{"compound": "Ba2CaO6Te", "space_group": "Fm-3m", "method": "r2SCAN", "highest vibration at Γ, without the longitudinal shift [cm⁻¹]": 745, "strongest Raman line between 700 and 1400 cm⁻¹ [cm⁻¹]": 745, "scattering efficiency of the strongest Raman line between 700 and 1400 cm⁻¹ [10⁻⁹ per cm and steradian]": 141.2, "scattering efficiency of all the Raman lines between 700 and 1400 cm⁻¹, longitudinal ones aside [10⁻⁹ per cm and steradian]": 141.2, "share of the strongest Raman line between 700 and 1400 cm⁻¹ in the spectrum's area [%]": 53, "observed": "highest zone-centre phonon = 748 cm⁻¹ (powder, Raman)"}
{"compound": "CsBi2F7", "space_group": "R-3m", "method": "r2SCAN", "highest vibration at Γ, without the longitudinal shift [cm⁻¹]": 474}